Calculated properties

With PET-OMat-S (machine-learned potential), we obtain for HfCu₃S₄ (hafnium copper sulfide) (P-43m, #215) (remark: without LO-TO splitting) a maximum zone-center phonon frequency (no LO-TO splitting) of 385 cm^-1. Calculations on CuCdGaTe₃ (copper cadmium gallium telluride) (Cm, #8) with DFT-PBEsol (remark: doubtful: the gap is so narrow that the bands may be crossed or inverted) yield a calculated E_gap of 0.03 eV. With LDA+U, we obtain for CuMg₂As₂O₈ (P-1, #2) a largest atomic spin magnetic moment of 0.690 μ_B. Calculations on CuAl₂SbSe₂ (I-4m2, #119) with DFT-PBEsol yield a c44 of 35.73 GPa, a Poisson's ratio (Hill) of 0.312, an aggregate compressional wave velocity V_P of 4.692 km s⁻¹, a shear sound speed (polycrystalline) of 2.454 km s⁻¹ and a Debye temperature Θ_D from the average sound velocity of 283.7 K. Calculations on In2Al5As4Sb3 (R3m) (on the lattice of Ga2Al5As4Sb3) with MACE-MPA-0 (machine-learned potential) yield a min. optical phonon freq. at Γ (imag. as negative) of 22.21 cm^-1. Calculations on the V-Ni compound VNi₂ (Cmcm, #63) with hybrid DFT (HSE06) (remark: doubtful) yield a cell volume per atom of 11.2 Å³/atom. In experiments on VNi2 (Immm), the volume is 11.57 Å³/atom (diffraction). Calculations on Al₃AsSb₂ (Imm2, #44) with DFT (LDA) yield a harmonic average of the effective mass of holes over crystal directions of 0.184 m0. With DFT-PBEsol, we obtain for the Li-Ca-Ru-Ga compound LiCaRuGa₃ (R3m, #160) (-1.5% biaxial strain in the (0001) plane) (remark: doubtful: two programs disagree under PBEsol) an energy relative to the unstrained structure of 3.629 meV/atom. Calculations on the Sc-Mg-Y compound ScMg₆Y (P4/mmm, #123) with hybrid DFT (HSE06) yield a calculated E_gap of 0.00 eV. Calculations on Tl₂PbI₄ (thallium lead iodide) (C2/m, #12) with GW (G0W0@HSE06) yield a calculated E_gap of 3.16 eV. Calculations on Tl₂SiCl₆ (Fm-3m, #225) with WC yield a formation energy of -1.24 eV/atom. Calculations on MgZn₃Se₃Te (P3m1, #156) (-0.5% biaxial strain in the (11-20) plane) with PET-OMAD-S (machine-learned potential) yield a min. optical phonon freq. at Γ (imag. as negative) of 35.91 cm^-1.